{"compound": "manganese palladium arsenide (MnPd5As)", "space_group": "#123", "system": "neutral palladium monovacancy (11-fold site), periodic cell with 28 atoms", "method": "DFT (r2SCAN)", "mean outward shift of the defect site's first shell of neighbours [Å]": -0.035, "largest shift of a host atom [Å]": 0.056}
{"compound": "ordered AlP0.8As0.2", "space_group": "#8", "system": "neutral phosphorus-on-arsenic antisite defect, relative to the pure elements, supercell of 50 atoms", "method": "DFT-PBEsol", "defect formation energy [eV]": -0.3}
{"compound": "Sc2Se", "space_group": "Pnma", "method": "DFT (r2SCAN)", "calculated band gap [eV]": 0.0}
{"compound": "SeO2", "space_group": "Pmc21", "system": "Al substituting for Se (site 2 of 2), 1 in 8", "method": "rVV10", "substitution energy [eV]": -3.6}
{"compound": "barium copper oxide (Ba2CuO3)", "space_group": "#71", "system": "aluminum incorporated on the copper sublattice, on 1 of 5 sublattice sites", "method": "DFT-PBEsol", "substitution energy [eV]": -3.6}
{"compound": "beta-TeO3", "system": "manganese incorporated on the tellurium sublattice, 25% Mn-doped", "method": "B3PW91", "calculated widest gap near the Fermi level [eV]": 1.691, "calculated gap between filled and empty levels [eV]": 0.000, "net spin moment of the cell [μB]": 1, "largest spin moment on one atom [μB]": 2.605, "experiment": "undoped TeO3 (VF3-type rhombohedral (phase I, beta-TeO3), R-3c): band gap = 3.25 eV (powder)"}
{"compound": "calcium oxide (CaO)", "system": "iridium incorporated on the calcium sublattice, on 1 of 16 sublattice sites", "method": "DFT-PBEsol", "remark": "doubtful: differences from other cells or methods may come from unequal k-meshes, smearings or other settings", "largest spin moment on one atom [μB]": 0.613}
{"compound": "PtGeSb", "space_group": "P21/c", "system": "(001) surface, 8.8 Å film", "method": "DFT (LDA)", "work function [eV]": 4.8}
{"compound": "Sr8TeSe3H8", "space_group": "#12", "method": "DFT-PBEsol", "remark": "doubtful: it relaxed to a cell whose proportions differ from the given one's by over 8%", "hole mass (harmonic mean over directions) [m_e]": 0.696, "energy of mixing from Sr2TeH2 and Sr2SeH2 in the I4/mmm structure [meV/atom]": 6.235}
{"compound": "Nb2Mo3 intermetallic", "space_group": "#166", "system": "(0001) face, 9.2 Å thick", "method": "MACE-MPA-0 (machine-learned potential)", "surface energy [J/m2]": 3.3}
{"compound": "iron zirconium germanide (Fe6ZrGe4)", "space_group": "#166", "method": "PET-OMat-S (machine-learned potential)", "remark": "not the ground state", "bulk modulus [GPa]": 134}
{"compound": "FrRb2Br3", "space_group": "P-3m1", "method": "DFT (r2SCAN)", "mean electron mass [m_e]": 0.38}